First-principles data

trigonal Ga4Al5Sb9 in P3m1, #156 by r2SCAN+rVV10 → computed minimum vertical gap between the valence and conduction bands 0.79 eV
hexagonal Lu3CuSiS7(11-22) in P6_3, #173 by DFT-r2SCAN (remark: perhaps lowered by a distortion) → surface formation energy 0.71 J/m²
orthorhombic BaNi2B2 in Cmcm, #63 by DFT-PBEsol → volume per atom 15.8 Å3/atom
tetragonal Pd8GeS(001) in P-4, #81 by DFT-r2SCAN (remark: on (001), next to Pd) → kinetic barrier to dissociation of surface-bound H2 with the r2SCAN meta-GGA 0.19 eV, r2SCAN saddle-point energy for H2 dissociation -0.12 eV, dissociative chemisorption energy of H2 with fragments on neighbouring sites at the r²SCAN level -0.91 eV
orthorhombic RuVO2F6 in Amm2, #38 by the single-layer tool (HSE06, on r2SCAN+rVV10's structure) → HSE06 energy gap of a single layer in vacuum 2.65 eV
monoclinic CaHg2O2 in C2/c, #15 by DFT-r2SCAN → heat of formation -1.51 eV/atom
rhombohedral La7BiO12(0001) in R-3, #148 by r2SCAN+rVV10 (remark: about 1.0 eV more on a face of like energy) → semilocal ionisation potential IP = E_vac − EV 3.16 eV, depth of the conduction band minimum below the vacuum level in semilocal DFT -0.10 eV
forsterite (magnesium orthosilicate) by HSEsol → volume per atom 10.1 Å3/atom [measured: volume = 10.34 Å³/atom (296 K, diffraction)]